First-principles data

Compound & Space group & System & Theory & Remark & Result & observed \\
\hline
NpH$_3$ & No. 164 & ε$_{biax}$ = +3.6% in the (0001) plane, all other strains zero & PBEsol & doubtful & energy relative to the unstrained cell 16.02 meV/atom & - \\
Hf$_4$InGa & No. 65 & +2.4% strain along the [010] axis, no transverse cell relaxation & rSCAN & - & density of states within about 0.2 eV of the Fermi level 0.366 states/eV per atom & - \\
KCd$_2$Hg$_2$P$_3$ & No. 166 & - & PET-MAD-S 1.6 (machine-learned potential) & - & formation energy -0.18 eV per atom & - \\
TaAg$_2$ & No. 71 & - & r2SCAN & - & mean Fermi velocity 5.179 10⁵ m/s; shear modulus (Hill average) 45.92 GPa; Young's modulus (Hill average) 125.6 GPa; Poisson's ratio (Hill average) 0.367; longitudinal speed of sound in a polycrystal 4.123 km/s; transverse speed of sound in a polycrystal 1.889 km/s & - \\
C$_8$H$_6$N$_2$S$_6$ & No. 14 & - & LDA & - & calculated band gap 0.64 eV & - \\
Ti2MoWAg6Al6 & Fmmm & +1.2% uniaxial strain along [010] & PET-OMAD-S (machine-learned potential) & - & volume 16.0 Å³ per atom & - \\
CdHg$_3$ZnTe$_5$ & No. 160 & - & SOGGA11 & - & formation energy -0.35 eV per atom & - \\
SnPt3Se8 & C2/m & - & rev-vdW-DF2 & doubtful: it relaxed to a cell whose proportions differ from the given one's by over 8% & formation energy -0.38 eV per atom & - \\
Cs$_2$CdSnTeSe$_3$ & No. 36 & - & HSE06 & - & formation energy -0.90 eV per atom & - \\
RbCaCO$_3$F & No. 187 & - & LDA & doubtful: it includes the strain energy of another functional's geometry & formation energy -2.64 eV per atom & - \\
MgMn$_4$SeTe$_4$ & No. 160 & - & r2SCAN & - & density 4.425 g/cm³; mean distance to the nearest neighbour 2.703 Å; lattice constant a 4.457 Å; lattice constant c 54.54 Å; mean distance from the Mn site to its 4 nearest neighbours 2.720 Å & - \\
In$_2$PAs & No. 166 & - & optB88-vdW & - & formation energy -0.09 eV per atom & - \\
V$_3$Cr$_4$Si & No. 47 & - & SOGGA & - & calculated band gap 0.00 eV & - \\
HgZn$_5$Se$_2$Te$_4$ & No. 156 & - & AM05 & doubtful: it includes the strain energy of another functional's geometry & formation energy -0.39 eV per atom & - \\
Cs2MgMnAg2S4 & C222 & - & SevenNet-0+D3(BJ) (machine-learned potential) & - & bulk modulus 22 GPa & - \\
RbCuInF6 & P312 & - & PBEsol & - & formation energy -2.23 eV per atom & - \\
SnGeSe$_2$ & No. 14 & - & MACE-MPA-0 (machine-learned potential) & doubtful: it includes the strain energy of another functional's geometry & formation energy -0.33 eV per atom & - \\
MnFePt$_4$Ga$_2$ & No. 123 & - & MACE-MPA-0 (machine-learned potential) & - & shear modulus (Hill average) 56.86 GPa; Young's modulus (Hill average) 154.6 GPa; elastic constant C11 232.7 GPa; elastic constant C12 155.7 GPa; elastic constant C13 158.7 GPa; elastic constant C33 243.3 GPa & - \\
RuNi3Cu4 & Cmm2 & - & PBEsol & - & longitudinal speed of sound in a polycrystal 5.645 km/s; transverse speed of sound in a polycrystal 2.820 km/s; elastic Debye temperature 419.9 K & - \\
PbZn$_2$SnTe$_4$ & No. 47 & - & PET-OMat-S (machine-learned potential) & - & volume 29.5 Å³ per atom & - \\
MnCo2Ge & Fm-3m & -0.8% biaxial strain in the (001) plane & PET-OMat-S (machine-learned potential) & - & volume 11.7 Å³ per atom & - \\
Pt$_3$Rh$_3$Al$_2$ & No. 47 & - & HSE06 & - & volume 14.0 Å³ per atom & - \\
Y2AsSb & P4/mmm & - & MS-B86bl & - & volume 27.4 Å³ per atom & - \\
MgPd$_2$Ag & No. 225 & - & r2SCAN & - & density 9.041 g/cm³; mean distance to the nearest neighbour 2.740 Å; lattice constant a 6.329 Å; shortest distance from Pd to another atom 2.740 Å & - \\
Ti2S3 & R-3c & on the lattice of V2S3 & r²SCAN-L & - & density of states within about 0.2 eV of the Fermi level 0.671 states/eV per atom & - \\
C$_2$H$_2$N$_2$S & No. 62 & at 8 GPa & r²SCAN+D3(BJ) & - & density 2.043 g/cm³; mean distance to the nearest neighbour 1.187 Å; shortest distance from H to its first shell of neighbours 1.010 Å; longest distance from H to its first shell of neighbours 1.020 Å; change in volume -28.47 % & - \\
AlB3N4 & Cm & - & HSE06 & - & calculated smallest direct gap 4.360 eV; hole mass (harmonic mean over directions) 1.442 m_e & - \\
beta-MoGe$_2$ & - & - & r²SCAN+SOC & - & formation energy -0.10 eV per atom & - \\
Zr$_2$CoNi$_3$Ge$_3$ & No. 38 & - & r2SCAN & - & volume 14.2 Å³ per atom & - \\
YbCoIn$_5$ & No. 123 & - & r2SCAN & - & volume 21.9 Å³ per atom & volume = 22.07 Å³/atom (diffraction) \\
zinc-blende CdSe & - & - & mBEEF & - & calculated smallest direct gap 1.217 eV & band gap = 1.7 eV (zincblende, 300 K) \\
Ru$_3$Ir$_4$Co & No. 38 & +3% uniaxial strain parallel to [100] & MACE-MPA-0 (machine-learned potential) & - & energy relative to the unstrained cell 16.08 meV/atom; uniaxial stress, positive in tension 12.39 GPa & - \\